First-principles data

trigonal InAl2Sb3 (space group P3m1)
functional: PET-MAD-S 1.6 (machine-learned potential)
Hill shear modulus: 23.68 GPa
isotropic Young's modulus in the Voigt–Reuss–Hill (VRH) scheme: 61.02 GPa
elastic stiffness constant C11: 84.55 GPa
elastic stiffness constant C12: 32.32 GPa
elastic stiffness constant C13: 26.54 GPa
elastic stiffness constant C33: 92.47 GPa

PtTe (space group R-3m)
functional: PET-OMat-S (machine-learned potential)
mean atomic volume: 23.9 Å³/atom
experiment: volume 22.65 Å³/atom (diffraction)

tetragonal Cu2PbGeSe4 (space group I-4)
functional: PET-OMat-S (machine-learned potential)
formation energy: -0.22 eV/atom

NbW2Mo3 (space group Cmm2)
functional: DFT-PBE
mean atomic volume: 16.3 Å³/atom